Within PBEsol, MnFeIn4O8 (space group F-43m) ((001)-plane biaxial strain: +1%) (remark: not the ground state) is found to have a mean atomic volume of 13.1 A^3/atom.
Measurements on SnO2 (P42/mnm) find a volume of 11.92 Å³/atom (diffraction). rutile tin dioxide (space group P4_2/mnm) (TiO2 (rutile) type input geometry) was studied in MACE-MPA-0 (machine-learned potential), where its mean atomic volume equals 12.5 A^3/atom.
Within SevenNet-0 (machine-learned potential), Ti2NF2Br (space group Pmmm) is found to have a mean atomic volume of 14.5 A^3/atom.
Within PBEsol, WTaGe2Si2 (space group P4/mmm) is found to have a mean atomic volume of 14.6 A^3/atom.
As measured, GdAlO3 (Pnma) has a volume of 10.38 Å³/atom (295 K, diffraction). gadolinium aluminate (space group R-3c) was studied in PBE, where its mean atomic volume equals 10.6 A^3/atom.
Ti2Te3 (space group P-31c) was studied in r2SCAN, where its mean atomic volume equals 25.4 A^3/atom.
Within r2SCAN, ordered Ga0.2Al0.8P0.2As0.8 (space group R3m) ((0001)-plane biaxial strain: +1%) is found to have a mean atomic volume of 22.7 A^3/atom.
SrHgBr3 (space group R3c) was studied in PBEsol, where its mean atomic volume equals 34.3 A^3/atom.
Within PBEsol, CoPd3Ge2Si2 (space group Pm) is found to have a mean atomic volume of 14.4 A^3/atom.
As measured, Cu (Fm-3m) has a volume of 11.81 Å³/atom (diffraction). Within PBE, hcp copper is found to have a mean atomic volume of 11.9 A^3/atom.
Cu2PtNi (space group R3m) was studied in MACE-MPA-0 (machine-learned potential), where its mean atomic volume equals 12.9 A^3/atom.
As measured, unstrained IrO2 (P42/mnm) has a volume of 10.68 Å³/atom (diffraction). IrO2 (space group P42/mnm) (+1.5% biaxial strain in the (001) plane) was studied in PBE, where its mean atomic volume equals 11.1 A^3/atom.
Within optB88-vdW, TiSSe (space group P3m1) is found to have a mean atomic volume of 20.8 A^3/atom.
Within PBE, HfVSi4 (space group Amm2) is found to have a mean atomic volume of 14.8 A^3/atom.
Ba3SrO2Br4 (space group Cm) was studied in PBE, where its mean atomic volume equals 32.0 A^3/atom.
Within PET-OMAD-S+D3(BJ) (machine-learned potential), ordered Zr0.75Ti0.25O2 (space group I-42m) is found to have a mean atomic volume of 10.7 A^3/atom.
Measurements on TiSe2 (P-3m1) find a volume of 21.60 Å³/atom (diffraction). 1T-titanium diselenide was studied in LDA, where its mean atomic volume equals 20.5 A^3/atom.
Within SevenNet-l3i5 (machine-learned potential), InAlGe (space group P63/mmc) is found to have a mean atomic volume of 23.8 A^3/atom.
PtCoCu2 (space group R3m) was studied in EAM (force field), where its mean atomic volume equals 12.3 A^3/atom.
lithium indium telluride (space group P-4m2) was studied in PBE, where its mean atomic volume equals 33.7 A^3/atom.
CdHgZnTe3 (space group Imm2) was studied in SevenNet-l3i5 (machine-learned potential), where its mean atomic volume equals 34.2 A^3/atom.
Experiment gives SiC (R3m) a volume of 10.33 Å³/atom (diffraction). silicon carbide (space group P-6m2) was studied in r2SCAN+D3(BJ), where its mean atomic volume equals 8.9 A^3/atom.
MgSnO3 (space group Pm-3m) was studied in PBEsol, where its mean atomic volume equals 12.7 A^3/atom.
Within LDA, aluminum telluride (space group Cc) is found to have a mean atomic volume of 30.1 A^3/atom.